monoclinic Hg2AsCl2 (C2/m, #12), neutral mercury vacancy defect (next to 1 As and 1 Cl), 40-atom cell, from the pure elements by MACE-MPA-0 (machine-learned potential) → E_f 1.22 eV
Cd2AlBiO6 (R3), Zn substituting for Cd (site 2 of 2), 1 in 8 by r²SCAN → a-axis length 5.340 angstrom, c-axis lattice parameter 14.87 angstrom, average distance from the dopant site to its 6 nearest neighbors 2.241 angstrom, ΔV/V (per-atom volumes) -1.417 %
cubic IrRhIn2 intermetallic (Fm-3m, #225) by r²SCAN → electronic density of states near the Fermi level (within about 0.4 eV) 0.483 states/eV per atom
monoclinic Pb4O2SBr2 (C2/m, #12) by HSE06 → computed bandgap energy 2.41 eV
CaV2O4 (Cmcm) by mBEEF → electronic density of states near the Fermi level (within about 0.4 eV) 0.394 states/eV per atom, DOS spin polarization near EF 99.98 %, largest local magnetic moment (spin contribution) 1.976 Bohr magnetons; vs observed: CaV2O4 (antiferromagnetic low-temperature phase, P21/c): ordered moment = 1.06 μB (for V, neutron powder diffraction)
HfZr3Nb (P-1), (010) surface, 7.0 Å film by PBEsol → workfunction 3.80 eV
(11-20)-oriented trigonal MgZn3SSe3 surface (P3m1, #156), 7.9 Å film by HSE06 → computed bandgap energy 3.40 eV
cubic CoPt3 intermetallic (Pm-3m, #221), chromium replacing cobalt, 1 in 8 by PBEsol → a-axis length 3.836 angstrom, average distance from the dopant site to its 12 nearest neighbors 2.714 angstrom, ΔV/V (per-atom volumes) 0.446 %
rhombohedral Ti3CrCN3 (R3m, #160), tin replacing titanium (site 1 of 3), 8.33% Sn by HSE06 → total spin magnetic moment of the cell 8.969 Bohr magnetons, largest local magnetic moment (spin contribution) 2.435 Bohr magnetons
tetragonal Hf2Pt2GaBi intermetallic (I-42d, #122) by PBEsol → lowest ω_opt(Γ) (< 0 if imaginary) 78.92 cm^-1
Sr2IrInO6 (C2/m), neutral Sr vacancy, 30-atom cell, from the pure elements by PBEsol → E_f 6.53 eV
triclinic copper niobate (P-1, #2) by HISS (remark: not the ground state) → computed largest energy gap near the Fermi level 4.382 eV, computed highest occupied to lowest unoccupied eigenvalue gap 4.382 eV, largest local magnetic moment (spin contribution) 0.805 Bohr magnetons; vs observed: CuNb2O6 (phase not stated): band gap = 1.9 eV (powder, p-type, solution combustion synthesis, calcined at 600 C)
tetragonal Ti4Pd5Zn intermetallic (P4/mmm, #123), neutral titanium vacancy defect (site 2 of 2), 40-atom cell by r²SCAN → electronic density of states near the Fermi level (within about 0.4 eV) 0.963 states/eV per atom
Co4Zn (I4/m), (110) surface, 11.8 Å film by HSE06 (remark: doubtful: it includes the strain energy of another functional's geometry) → surface energy γ 1.82 J/m2
lanthanum cobalt aluminum silicide (La3CoAl3Si2), film with its surfaces parallel to the (10-10) planes, about 12 Å thick (on the ordered crystal's own axes), with Lu for the outermost La by r²SCAN → workfunction 3.52 eV
monoclinic scandium selenide (ScSe2) (C2/m, #12), (0 0 1)-oriented surface, 10.4 Å film by r²SCAN → electron affinity 4.14 eV